Pb3Mg3SSe5 (space group P3m1) / PBEsol / volume per atom: 23.8 Å3/atom
CoCu3Al4 (space group P4/mmm) / r2SCAN / lattice parameter along the a axis: 2.896 Å / c-axis length: 11.94 Å / ρ: 5.928 g/cm³ / mean NN distance: 2.515 Å
Fe₅Ge (space group P-3m1, trigonal), -1% biaxial strain in the (11-20) plane / PET-OMat-S (machine-learned potential) / volume per atom: 11.5 Å3/atom
ordered In₀.₇₅Al₀.₂₅Sb (space group P4/mmm, tetragonal) / r2SCAN (remark: doubtful) / electronic density of states near the Fermi level (within about 0.2 eV): 0.515 states/eV per atom
TaBiPb₂O₆ (space group Pmm2, orthorhombic) / r2SCAN (remark: doubtful) / harmonic average of the effective mass of holes over crystal directions: 1.498 m_e
TaCu3 (space group P-6m2) / HSE06 / formation enthalpy: 0.20 eV atom⁻¹
Ti3V2C3N2 (space group I4/mmm), on the lattice of Hf3V2C3N2 / r2SCAN / electronic density of states near the Fermi level (within about 0.2 eV): 0.547 states/eV per atom
NpIr2 (space group Fd-3m) / PBEsol / lattice parameter along the a axis: 7.450 Å / ρ: 19.96 g/cm³ / mean NN distance: 2.786 Å; vs measured: a = 7.509 Å
Ag₂BeSiS₄ (space group C2, monoclinic), C2 order / PET-OMAD-S (machine-learned potential) / compression modulus: 63 GPa
RhHf (space group P4/mmm, tetragonal), on the lattice of TaRh / PBEsol / mean NN distance: 2.774 Å / avg. NN distance at the Hf site (12 neighbors): 2.798 Å
Ge₂Te₅ (space group C2/m, monoclinic) / optPBE-vdW / volume per atom: 33.7 Å3/atom
ordered Ta₀.₅Nb₀.₅W₀.₅Mo₀.₅ (space group Imm2, orthorhombic) / r2SCAN / ρ: 13.71 g/cm³ / mean NN distance: 2.789 Å / lattice parameter along the a axis: 6.450 Å / lattice parameter b: 6.452 Å / c-axis length: 12.89 Å; vs measured: Ta0.5Nb0.5W0.5Mo0.5 (bcc, Im-3m): density = 13.75 g/cm³ (as-cast, near-equiatomic)
InNi₂AgSb (space group P3m1, trigonal) / mBEEF / volume per atom: 16.8 Å3/atom
Ga2Al2NAs3 (space group P-4m2), +2.25% biaxial strain in the (001) plane / PET-MAD-S 1.6 (machine-learned potential) / volume per atom: 20.0 Å3/atom
BaMgF2 (space group R-3m) / LDA (remark: without LO-TO splitting) / maximum zone-center phonon frequency (no LO-TO splitting): 381 cm^-1
ZnCd₅SSe₅ (space group P3m1, trigonal), -3% biaxial strain in the (0001) plane, other dimensions held / PBE0-1/3 / calculated energy band gap: 2.84 eV
AlSc₂Si₂ (space group Immm, orthorhombic) / HSE06 (remark: without LO-TO splitting) / maximum zone-center phonon frequency (no LO-TO splitting): 431 cm^-1
CuZn₇ (space group Fmmm, orthorhombic) / r2SCAN / calculated energy band gap: 0.00 eV
Au₃Mo₄O₁₂ (space group Im-3, cubic), +2% biaxial strain in the (001) plane, other dimensions held / PBEsol / calculated energy band gap: 0.00 eV
Ti₂Ca₃O₇ (space group Cmc2₁, orthorhombic), -0.75% biaxial strain in the (001) plane / rigid-ion Morse (force field) / strain energy: 1.212 meV atom⁻¹ / mean in-plane stress σ_∥ (positive = tensile): -2.169 GPa
NiTa₇ (space group Im-3m, cubic), +1.5% biaxial strain in the (110) plane / r²SCAN+rVV10+SOC / electronic density of states near the Fermi level (within about 0.2 eV): 1.022 states/eV per atom
Cu₃Pd₅ (space group P4/mmm, tetragonal) / r2SCAN / volume per atom: 13.7 Å3/atom
Al₂PtRu (space group P4/mmm, tetragonal), P4/mmm order with 67% unlike pairs / HSE06 / calculated energy band gap: 0.00 eV
La₂YbO₄I (space group P4/mmm, tetragonal) / PET-OMat-S (machine-learned potential) / volume per atom: 19.7 Å3/atom